Ba2Ag2ZnO2Se2 [I4/mmm]
functional: LDA+U
calculated smallest direct gap: 0.467 eV

NaAgCdSeS [P3m1], +1.5% uniaxial strain along [1-100]
functional: M06
calculated smallest direct gap: 1.475 eV

HgPbF6 [R-3, #148]
functional: HSE06
remark: doubtful: it relaxed to a cell whose proportions differ from the given one's by over 8%
calculated smallest direct gap: 2.959 eV

Ca3SiN3 [R-3, #148]
functional: BLYP
calculated smallest direct gap: 0.929 eV

Li9BiSb2 [Immm, #71], +0.75% biaxial strain in the (001) plane
functional: GW (G0W0 from r²SCAN)
calculated smallest direct gap: 1.318 eV

C3H12GaN [R3m], at 2 GPa
functional: HSE06+D3
calculated smallest direct gap: 6.997 eV

Ag3PO4 [P-43n, #218], -0.8% uniaxial strain along [001]
functional: sX-LDA
calculated smallest direct gap: 1.990 eV
median energy of the optical transitions: 10.18 eV

HfSi3S8 [C2/m, #12]
functional: TPSS
calculated smallest direct gap: 0.597 eV

Cd4HfSiO8 [P2/m]
functional: GW (G0W0 from r²SCAN)
calculated smallest direct gap: 2.652 eV

alpha-PbO2-type SnO2 [Pbcn], +2.4% uniaxial strain along [001]
functional: PBEsol
calculated smallest direct gap: 1.109 eV
measured: SnO2 (Pbcn): band gap 3.74 eV (film, optical transmission)

LuPO4 [I4_1/amd, #141], on the lattice of LuSbO4
functional: DD-PBE0
calculated smallest direct gap: 7.087 eV
median energy of the optical transitions: 13.07 eV

C6H4BrNO [P2_1/c, #14], at 4 GPa
functional: SCAN0
calculated smallest direct gap: 4.792 eV

SnPt2S2Se4 [Cm]
functional: M06-SX
calculated smallest direct gap: 1.893 eV

Zr2PtS6 [P-31m, #162], -1% biaxial strain in the (0001) plane
functional: M06-2X
calculated smallest direct gap: 4.348 eV
median energy of the optical transitions: 7.881 eV

SnPt2O6 [C2/m, #12]
functional: r²SCAN+D3(BJ)
calculated smallest direct gap: 2.073 eV

rhombohedral BiAlO3, +2% biaxial strain in the (10-10) plane
functional: evGW0@PBEsol
calculated smallest direct gap: 4.037 eV

C4H12Si [Pnma, #62], at 2 GPa
functional: LDA
calculated smallest direct gap: 5.863 eV

Mg2SnS4 [I-42m, #121], +1.2% biaxial strain in the (100) plane
functional: B1WC
calculated smallest direct gap: 3.581 eV
measured: unstrained Mg2SnS4 (orthorhombic, Pnma): band gap 2.05 eV (approximate)

CdHgZn8Se6Te4 [C2, #5]
functional: r²SCANh
calculated smallest direct gap: 1.512 eV

ScAl5B2N8 [P3m1, #156]
functional: r²SCANh
calculated smallest direct gap: 3.348 eV

OsS2 [Pnnm]
functional: r²SCAN
calculated smallest direct gap: 0.848 eV

PbFCl, sheet
functional: HSE03
calculated smallest direct gap: 5.110 eV
hole mass (harmonic mean over directions): 0.897 m_e

Li2SnGeS4 [Cm, #8]
functional: Hartree-Fock
calculated smallest direct gap: 8.402 eV

CdMgSeTe [Pmn2_1, #31], on the lattice of HgMgSeTe
functional: LDA
calculated smallest direct gap: 0.905 eV

HfSnPt2S8 [C2/m, #12]
functional: HSE06
calculated smallest direct gap: 1.456 eV

SiH2F2 [C2/c, #15]
functional: DD-r²SCANH
calculated smallest direct gap: 11.04 eV

Na3AlF6 [I4/mmm, #139]
functional: PBEsol
calculated smallest direct gap: 5.279 eV

Na5AgAs2S8 [Pm, #6], -1.5% uniaxial strain along [010]
functional: HSE06
calculated smallest direct gap: 2.991 eV

C6H4F4Br2N2 [P-1, #2], on the lattice of C6H4F4I2N2
functional: LDA
calculated smallest direct gap: 3.118 eV

C6H8Cl2N2Pd [P2/c], +1% biaxial strain in the (010) plane
functional: HSE06
calculated smallest direct gap: 2.995 eV

elpasolite Cs2KGaF6
functional: PBEsol+D3
calculated smallest direct gap: 6.113 eV

ZnSiP2 [Pna2_1, #33]
functional: TASK
calculated smallest direct gap: 2.227 eV
measured: ZnSiP2 (I-42d): smallest direct gap 3.03 eV (80 K, thermoreflection)